DFT results

LAK run on cubic KPbCl3 finished: K_0 = 24 GPa
PBE+D3(BJ) run on B4N3P in No. 187 finished: K_0 = 105 GPa
DFT-PBE run on ω-zirconium in No. 191 finished: K_0 = 96 GPa; vs expt.: bulk modulus 104 GPa (ultrasonic interferometry at 6.9-10.9 GPa)
MACE-MPA-0 (machine-learned potential) run on wurtzite magnesium monoxide finished: K_0 = 120 GPa; vs expt.: MgO (Fm-3m): bulk modulus 162.8 GPa (single crystal, adiabatic, ultrasonic)